barium yttrium oxide (Ba$_2$Y$_2$O$_5$) in No. 12, (010) surface, 8.5 Å thick
functional: DFT (LDA)
ionisation energy: 3.47 eV

Ba2Se3 in Cmc21, (010) surface, 4.4 Å film
functional: DFT-r2SCAN
ionisation energy: 4.90 eV

HfS$_2$Br$_2$, two-dimensional crystal
functional: DFT-r2SCAN
ionisation energy: 6.35 eV

β-B2O3 in Cmc21, (010) surface, 9.2 Å film
functional: DFT-HSE06
ionisation energy: 9.20 eV

wurtzite BP(10-10) in No. 186, 13.8 Å thick
functional: r2SCAN+D4
ionisation energy: 5.09 eV

Si$_2$GeSn(100) in No. 42, film thickness: 12.1 Å, termination: H
functional: DFT (LDA)
ionisation energy: 4.36 eV

MgZn$_3$S$_3$Se(11-20) in No. 156, 3.9 Å thick
functional: MS1
ionisation energy: 6.36 eV

CdInPSe(11-20) in No. 160, 4.2 Å thick
functional: EV93
ionisation energy: 5.28 eV

barium copper bismuth selenide (BaCuBiSe$_3$) in No. 11, (010) surface, 6.2 Å thick
functional: DFT-r2SCAN
ionisation energy: 4.31 eV

SnSSe(110) in No. 216, 9.4 Å thick
functional: DFT-PBEsol
ionisation energy: 5.47 eV

Rb2MnI6 in Fm-3m, (111) surface, 6.4 Å film
functional: DFT-PBEsol
ionisation energy: 5.41 eV

scandium bromide (ScBr$_3$), two-dimensional crystal
functional: DFT (LDA)
ionisation energy: 7.24 eV

monoclinic Sb2SSeTe in C2/m, No. 12, 2D form, 3 layers
functional: TM
ionisation energy: 4.84 eV

wolframite-type ScNbO$_4$(010) in No. 13, 17.0 Å thick
functional: r2SCAN+D3(BJ)-ATM
ionisation energy: 7.35 eV

copper indium sulfide (CuInS$_2$), (010)-oriented film, thickness: approx. 8 Å, indexing: ordered cell, substitution: Te for outermost S
functional: MGGAC
ionisation energy: 5.53 eV

RbPS$_3$(110) in No. 71, 16.1 Å thick
functional: DFT-PBEsol
ionisation energy: 5.15 eV

Ag$_2$TlAsS$_4$(100) in No. 23, 10.0 Å thick
functional: rSCAN
remark: doubtful: the cells may differ in a second way, such as a distortion that only some of them made, so their differences needn't come from the stated change
ionisation energy: 5.42 eV

wurtzite MnTe(11-20) in No. 186, 6.6 Å thick
functional: DFT-r2SCAN
remark: not the ground state
ionisation energy: 4.89 eV
measured: MnTe (P63mc): ionisation energy = 5 eV (film, UPS work function plus XPS valence-band maximum)

RbNa2SbO4 in I-42m, (100) surface, 8.9 Å film
functional: DFT-HSE06
ionisation energy: 7.30 eV

zinc zirconium fluoride (Zn$_2$ZrF$_8$) in No. 12, (100) surface, 9.4 Å thick
functional: vdW-DF3-opt2
ionisation energy: 8.56 eV

Na2UO4 in Pbam, (100) surface, 14.2 Å film
functional: LDA+SOC
ionisation energy: 5.76 eV

calcium magnesium oxide (Ca$_2$MgO$_3$) in No. 71, (001) surface, 4.9 Å thick
functional: DFT-HSE06
ionisation energy: 3.75 eV

Cu$_2$CdSiS$_4$(100) in No. 121, 8.1 Å thick
functional: HISS
ionisation energy: 6.86 eV

copper gallium telluride (CuGaTe$_2$) in No. 156, (11-20) surface, 8.5 Å thick
functional: DFT-PBEsol
ionisation energy: 4.73 eV

Hf2Pt2InSb in I-42d, (110) surface, 4.5 Å film
functional: DFT-HSE06
ionisation energy: 4.12 eV

Pb$_4$SnSe$_4$Te(010) in No. 8, 8.7 Å thick
functional: DFT (LDA)
ionisation energy: 4.68 eV

thallium indium fluoride (TlInF$_3$) in No. 12, (010) surface, 8.7 Å thick
functional: DFT (LDA)
ionisation energy: 5.75 eV

sodium calcium phosphide (NaCaP) in No. 216, (110) surface, 9.5 Å thick
functional: sX-LDA
ionisation energy: 4.14 eV

Mo$_5$Se$_8$Te$_2$ in No. 8, two-dimensional crystal, 2-layer
functional: rVV10
ionisation energy: 5.11 eV

In2Ga3AsSb4 in Imm2, (010) surface, 4.4 Å film
functional: DFT (LDA)
ionisation energy: 4.81 eV

Ge2SSe in P21/c, sheet, 2 layers
functional: r2SCAN+rVV10
ionisation energy: 5.04 eV
measured: Ge2SSe (alloy, Pnma): ionisation energy = 5.6 eV (XPS)

CaBiO3 in P21/c, (010) surface, 9.0 Å film
functional: DFT-PBEsol
ionisation energy: 5.55 eV